* SnSiO4 in Cmmm, at 8 GPa: DFT-PBE (remark: without LO-TO splitting) top zone-centre optical mode 845 cm⁻¹
* rhombohedral O₆Sc₃Y in R3, +2.4% uniaxial strain parallel to [0001]: DFT-PBE (remark: doubtful) orientationally averaged effective hole mass (harmonic average) 2.042 m0
* monoclinic S₃Se₃Sn₂Zr in Cm: optB88-vdW computed direct band gap 0.527 eV
* orthorhombic N₂OSi₂ in Cmc2₁, +1.2% uniaxial strain parallel to [010]: DFT-PBE lowest zone-center optical phonon frequency (negative if imaginary) 170.6 cm⁻¹, one-third of the trace of the high-frequency dielectric tensor 3.360, n_avg (long-wavelength limit, mean over directions) 1.833; vs measured: unstrained N2OSi2 (Cmc21): refractive index 1.74 (at 589 nm, least principal value)
* monoclinic LuO₄Ta in P2/c: CHGNet 0.3.0 (machine-learned potential) mean atomic volume 12.6 Å³ per atom; vs measured: volume 11.92 Å³/atom (diffraction)
* orthorhombic CsHgSbSe₃ in Cmc2₁: PET-OMat-S (machine-learned potential) mean atomic volume 34.2 Å³ per atom
* monoclinic OPb₆Te₅ in C2/m, -1.2% biaxial strain parallel to (001): GFN1-xTB (tight binding) E_strained − E_unstrained 4.284 meV/atom, average in-plane normal stress (+ tensile, − compressive) -2.112 GPa
* TiTaSe4 in Cmmm: revPBE near-Fermi-level density of states (DOS, window half-width ≈ 0.2 eV) 0.509 states/eV per atom
* CsCl-type AlRu, +1% biaxial strain parallel to (111): DFT-PBE lowest zone-center optical phonon frequency (negative if imaginary) 294.4 cm⁻¹
* orthorhombic Al₄GaInP₆ in C222: WC (remark: doubtful) effective mass of electrons 0.34 m0
* Sr3Nb2SnO9 in P4/mmm: MACE-MPA-0 (machine-learned potential) incompressibility 146 GPa
* monoclinic AsClCuGa in Cc, +1.5% [010] uniaxial strain, lateral dimensions fixed: DFT-PBE avg. NN distance rNN 2.354 Å, shortest center-to-vertex distance in the Cl coordination polyhedron 2.321 Å, maximum first-shell Cl–neighbour separation r_max 2.619 Å
* rhombohedral BaF₆Sn in R-3, +0.75% biaxial strain parallel to (0001): DFT-PBE mean atomic volume 16.0 Å³ per atom
* rhombohedral MoS₈Sn₃ in R-3m: DFT-PBE (remark: doubtful: it includes the strain energy of another functional's geometry) formation enthalpy -0.36 eV atom⁻¹
* GeSi4C5 in I-4m2: DFT-PBE (remark: doubtful) effective mass of electrons 0.30 m0
* tetragonal ordered In₀.₂₅Ga₀.₂₅Al₀.₅Sb in P-4m2, -1% uniaxial strain parallel to [110]: DFT-PBE (remark: doubtful: the gap is so narrow that the bands may be inverted) orientationally averaged effective hole mass (harmonic average) 0.054 m0
* monoclinic ordered Ga₀.₅Al₁.₅O₃ in Cm, -2% biaxial strain parallel to (100): DFT-PBE orientationally averaged effective hole mass (harmonic average) 3.735 m0, E_strained − E_unstrained 7.570 meV/atom, average in-plane normal stress (+ tensile, − compressive) -6.023 GPa
* trigonal ordered PbS₀.₅Se₀.₅ in P3m1: DFT-PBEsol lowest zone-center optical phonon frequency (negative if imaginary) 32.74 cm⁻¹
* rhombohedral Bi₂FeO₆Ru in R3, +1.6% uniaxial strain parallel to [0001]: DFT-r2SCAN near-Fermi-level density of states (DOS, window half-width ≈ 0.2 eV) 0.360 states/eV per atom, spin polarization near the Fermi level -99.98 %, maximum spin magnetic moment on a single atom 3.932 μ_B, E_strained − E_unstrained 0.663 meV/atom, stress along the uniaxial loading direction (positive for tension) 1.280 GPa
* wurtzite InSb, +1.2% biaxial strain parallel to (11-20): DFT-HSE06 (remark: doubtful: the step to a band edge, which was taken from another method's bands, may not hold here) computed VBM–CBM gap 0.00 eV; vs measured: unstrained InSb (sphalerite, F-43m): band gap 0.18 eV (at Γ)
* zinc-blende GaAs in F-43m: DFT (LDA) mean atomic volume 22.2 Å³ per atom; vs measured: volume 22.59 Å³/atom (diffraction)
* MoSeTe, free-standing 2D crystal, +1.5% in-plane biaxial strain: WC (remark: doubtful) near-Fermi-level density of states (DOS, window half-width ≈ 0.2 eV) 0.218 states/eV per atom
* rhombohedral AgBiSe₂ in R-3m: PBE+D3 computed direct band gap 0.899 eV
* orthorhombic MoNbSi₆W in Fmm2: DFT-PBEsol lattice constant a 4.551 Å, b 7.931 Å, c-axis lattice parameter 13.65 Å, density 7.295 g/cm³, avg. NN distance rNN 2.614 Å, shortest center-to-vertex distance in the Si coordination polyhedron 2.605 Å
* hexagonal AsCa₄KO₃ in P-6m2: MACE-MPA-0 (machine-learned potential) (remark: without LO-TO splitting) top zone-centre optical mode 470 cm⁻¹
* w-BN in P63mc: DFT (LDA) incompressibility 394 GPa; vs measured: bulk modulus 410 GPa (wurtzite)
* hexagonal B₂Ta: DFT-PBE mean atomic volume 9.2 Å³ per atom; vs measured: volume 8.81 Å³/atom (diffraction)
* CdSO4 in Cmcm: PET-OMat-S (machine-learned potential) mean atomic volume 13.9 Å³ per atom; vs measured: CdSO4 (Pmn21): volume 12.12 Å³/atom (diffraction)
* orthorhombic O₆PPb₂Ta in Amm2: DFT-PBEsol mean atomic volume 13.8 Å³ per atom
* cubic F₆NaSb in Fm-3m: DFT-PBEsol (remark: without LO-TO splitting) top zone-centre optical mode 649 cm⁻¹
* bazirite (BaO₉Si₃Zr): DFT-HSE06 computed direct band gap 6.500 eV
* cubic Ga₃Li in Pm-3m, in the LiAl₃ lattice: DFT (LDA) lowest zone-center optical phonon frequency (negative if imaginary) 96.38 cm⁻¹